Calculated properties

CuIrS2 in R-3m | r2SCAN+SOC | atomic volume 18.4 Å³/atom
Zr2Ta2AlC3 in P3m1, B substituting for C (site 4 of 6), 1 in 24 | r²SCAN | substitutional energy 0.65 eV
Sr2Ti2As2OF2 in I4/mmm | r²SCAN | unit-cell parameter a 4.035 Å | c lattice constant 19.54 Å | mass density 4.956 g/cm3 | mean nearest-neighbour distance 2.370 Å | shortest interatomic distance 2.018 Å; vs expt.: a = 4.049 Å
In1 La3 Ni1 S7 in P6_3 | GAM (remark: not the ground state; doubtful: it includes the strain energy of another functional's geometry) | formation energy -1.24 eV/atom
Hf4ZrC5 in I4/mmm, (110) surface, 6.9 Å film | GGA-PBEsol | N(E) within ~0.2 eV of EF 0.189 states/eV per atom
La6YSe8 in I4/mmm, neutral Se vacancy (6-fold site), 30-atom cell, from the pure elements | PET-OMat-S (machine-learned potential) | formation enthalpy 4.78 eV
Ge2 Pt1 S2 Te2 in C2/m, 2D form, 2 monolayers | rVV10 | harmonic average of the effective mass of holes over crystal directions 0.538 m_0
Nb4AuAlC2 in P-6m2, (11-20) surface, 6.2 Å film | GGA-PBEsol (remark: doubtful: the cells may differ in a second way, such as a distortion that only some of them made, so their differences needn't come from the stated change) | surface energy σ 2.69 J m-2
Ge1 Si5 W3 (110) surface in I4mm, 6.8 Å thin film | r²SCAN | N(E) within ~0.2 eV of EF 0.604 states/eV per atom
ordered Sb2S1.5Se1.5 in P2_1/m, neutral v_Sb center (next to 5 S and 1 Se), 40-atom supercell | r2SCAN+D3(BJ) | average outward displacement of the defect's nearest neighbors 0.087 Å | largest atomic shift in the host crystal 0.671 Å
Co2 Ga1 Ge2 in P-3m1, neutral v_Co center, 30-atom supercell | mBEEF | N(E) within ~0.4 eV of EF 0.368 states/eV per atom
Hf3Zr4TiN8 in R-3m, Se substituting for N (next to 3 Hf and 3 Zr), 1 in 16 | OFR2 | N(E) within ~0.4 eV of EF 0.353 states/eV per atom